Calculations on Cu$_{5}$Pt$_{3}$Ni$_{6}$ (#8) with EAM (force field) yield a bulk modulus K of 167 GPa.

With optPBE-vdW, we obtain for rock-salt yttrium monotelluride a bulk modulus K of 62 GPa. When it is measured, the bulk modulus is 67 GPa (powder, high-pressure energy-dispersive XRD).

Calculations on Ba$_{3}$SrNb$_{2}$O$_{9}$ (#164) with DFT-PBEsol yield a bulk modulus K of 95 GPa.

Calculations on Sc$_{2}$SbSe (#59) with DFT-PBEsol yield a bulk modulus K of 77 GPa.